Calculated properties

Ba₂RbP₅O₁₅ [Pc, #7] by revPBE+D3 => formation energy per atom -2.42 eV atom⁻¹
TiOCl [Pmmn, #59] by rev-vdW-DF2 => spin magnetic moment of Ti 0.00 Bohr magnetons
skutterudite RhAs₃ by optB86b-vdW => bulk modulus K 122 GPa [experiment: bulk modulus 130 GPa (skutterudite)]
TiN by PET-OMat (a learned potential that was trained on PBE), at its own relaxed structure and not DFT's => volume per atom 9.6 A^3/atom [experiment: volume 9.51 Å³/atom (diffraction)]
A15 AlMo₃ by SCAN => formation energy per atom -0.26 eV atom⁻¹
Bi4O3(BO3)2 [P21/c] by PBEsol => formation energy per atom -1.71 eV atom⁻¹
PdH [Fm-3m] by BEEF-vdW => bulk modulus K 158 GPa [experiment: bulk modulus 159 GPa (X-ray diffraction to 100 GPa)]
corundum-type Ta₂Mg₄O₉ [P3̄c1, #165], structure from r2SCAN relaxation by PBEsol-1/2 => theoretical Eg^dir 6.30 eV
rock-salt RbI [Fm-3m] by LDA => volume per atom 44.8 A^3/atom [experiment: volume 49.47 Å³/atom (diffraction)]
LiGaS2 [Pna21] by r2SCAN => cohesive energy (Ec) 3.76 eV atom⁻¹
GdCd₄O₁₀B₃ [Cm, #8] by r2SCAN => theoretical Eg^dir 2.74 eV
Pb3Bi(PO4)3 [Cc] by PBE+D3 => unit-cell parameter a 10.448 Å, cell length b 14.744 Å, unit-cell parameter c 9.040 Å, lattice parameter β 125.22 degrees
Au₂Hf [I4/mmm, #139] by HSE06 => magnetization M 0.00 μB per atom
Ni2SiO4 [Fd-3m] by PBE0 => elastic stiffness c33 372 GPa, elastic stiffness c44 109 GPa, elastic stiffness c66 109 GPa [experiment: C44 106 GPa (spinel, single crystal, 298 K)]
zinc-blende ZnS [F4̄3m, #216] by r2SCAN => ε∞ 5.43 [experiment: electronic permittivity 5.14 (zincblende)]
cubic ZrO₂ [Fm3̄m, #225] by HSE06+D3 => νTO(Γ) 276 cm⁻¹ [experiment: zone-centre TO phonon 354 cm⁻¹ (fluorite)]